At the HSE06@PBE level, Pb3SO6 (space group Cmcm) shows a theoretical Eg (direct) of 3.865 eV.
At the revPBE level, NiS (space group Fm3̄m) ((001) biaxial strain, ε∥ = +1%, ε⊥ = 0) shows a theoretical band gap of 0.0 eV. In the lab, unstrained NiS (hexagonal NiAs-type, low-temperature phase, P63/mmc) shows a band gap of 0.15 eV (single crystal, optical reflectivity).